Computed values

At the DFT (PBEsol) level, tetragonal Ir2TaMg [P4/mmm] shows a lowest optical phonon at the zone centre (negative if imaginary) of 88.87 cm⁻¹.

At the hybrid DFT (HSE06) level, rhombohedral Al6BSb7 [R3m] (remark: doubtful: it includes the strain energy of another functional's geometry) shows an energy of formation of -0.11 eV per atom.

At the TM level, tetragonal TiHf2SiO8 [I-4m2] shows a volume of 11.5 Å³ per atom.

According to DFT (PBEsol), rhombohedral Al5In2As4Sb3 [R3m] has an energy of formation of -0.21 eV per atom.

At the r2SCAN+D3(BJ)-ATM level, tetragonal AuScBa2O4 [P4/mmm] shows a hole mass (harmonic mean over directions) of 0.978 m_e.

At the hybrid DFT (HSE06) level, wurtzite ZnTe [P63mc] (+2.4% biaxial strain in the (0001) plane) shows a theoretical band gap of 2.07 eV. In the lab, ZnTe (P63mc) shows a band gap of 2.3 eV (nanostructure, micro-photoluminescence of single nanowires at room temperature).

According to DFT (r2SCAN), hexagonal Ag4PdSr [P-6m2] ((10-10) in-plane biaxial strain of -2%) has a density of states within about 0.2 eV of the Fermi level of 0.277 states/eV per atom, an energy relative to the unstrained cell of 7.765 meV/atom and a mean in-plane stress, positive in tension of -2.917 GPa.

At the SevenNet-0 (machine-learned potential) level, monoclinic MgCa5S6 [C2/m] (remark: without LO-TO splitting) shows a top optical phonon of 271 cm⁻¹.

At the SevenNet-l3i5 (machine-learned potential) level, orthorhombic W3CrSi8 [C222] shows a shear modulus (Hill average) of 71.76 GPa, a Young's modulus (Hill average) of 191.2 GPa, a highest zone-centre vibration of the computed cell of 422.2 cm⁻¹, a Poisson's ratio (Hill average) of 0.332, a longitudinal speed of sound in a polycrystal of 5.790 km/s and a transverse speed of sound in a polycrystal of 2.904 km/s.

At the PBE0-1/3 level, tetragonal WMnSr2O6 [I4/m] (remark: not the ground state) shows a theoretical band gap of 3.92 eV.

At the DFT (r2SCAN) level, trigonal BiSnIn2Au [P3m1] shows a lattice constant a of 4.541 Å, a lattice constant c of 7.662 Å, a density of 9.156 g/cm³ and a mean distance to the nearest neighbour of 2.873 Å.

At the evGW0@r2SCAN level, pseudocubic Si3P4 [P-43m] shows a theoretical smallest direct gap of 1.171 eV.

According to SevenNet-l3i5 (machine-learned potential), tetragonal AlNi2AgO4 [I-42m] (remark: doubtful: the cells may differ in a second way, such as a distortion that only some of them made, so their differences needn't come from the stated change; without LO-TO splitting) has a top optical phonon of 666 cm⁻¹.

At the DFT (PBEsol) level, orthorhombic Zn3MgS2Se2 [Fmm2] shows a volume of 21.6 Å³ per atom.

At the DFT (r2SCAN) level, tetragonal SnAg2MgSe4 [P-42m] (+3% [001] uniaxial strain) (remark: without LO-TO splitting) shows a top optical phonon of 292 cm⁻¹.

According to DFT (LDA), RuAl2 [Fddd] has a volume of 13.4 Å³ per atom.

According to DFT (r2SCAN), cubic SnHf3O8 [P-43m] has a lowest optical phonon at the zone centre (negative if imaginary) of 113.2 cm⁻¹, a mean lattice thermal conductivity at 300 K of 3.684 W/(m K) and a mean lattice thermal conductivity at 300 K with a single isotope of each element of 3.689 W/(m K).

According to SevenNet-l3i5 (machine-learned potential), SrPt2Hg3 [P6/mmm] has a shear modulus (Hill average) of 20.65 GPa, a Young's modulus (Hill average) of 56.93 GPa, an elastic constant C11 of 88.92 GPa, an elastic constant C12 of 60.82 GPa, an elastic constant C13 of 71.83 GPa and an elastic constant C33 of 145.0 GPa.

At the DFT (r2SCAN) level, hexagonal Ru7Ta [P-6m2] shows a volume of 14.0 Å³ per atom.

According to PET-MAD-S 1.6 (machine-learned potential), trigonal TiWNbC3 [P3m1] has a shear modulus (Hill average) of 65.73 GPa, a Young's modulus (Hill average) of 177.6 GPa, an elastic constant C11 of 291.1 GPa, an elastic constant C12 of 162.9 GPa, an elastic constant C13 of 146.4 GPa and an elastic constant C33 of 292.3 GPa.

According to r2SCAN+D3(BJ), monoclinic HfRb2Cl2I4 [C2/m] has a mean electronic relative permittivity of 3.662 and a long-wavelength refractive index (mean over directions) of 1.914.

According to SevenNet-0+D3(BJ) (machine-learned potential), triclinic C5H3ClN2O2 [P1] (at 4 GPa) has a volume of 9.3 Å³ per atom. In the lab, C5H3ClN2O2 (P1) at ambient pressure shows a volume of 11.50 Å³/atom (100 K, diffraction).

At the DFT (r2SCAN) level, tetragonal CuAgAu [I4mm] shows a density of states within about 0.2 eV of the Fermi level of 0.273 states/eV per atom, a mean Fermi velocity of 11.25 10⁵ m/s, a Drude plasma energy (mean over directions) of 8.477 eV, a Drude plasma energy (in the basal plane) of 8.655 eV, a Drude plasma energy (along c) of 8.109 eV and a resistivity times mean free path, ρλ (mean over directions) of 8.693 10⁻¹⁶ Ω m².

At the MS-PBEl level, cubic V3Te [Pm-3n] shows a volume of 14.6 Å³ per atom.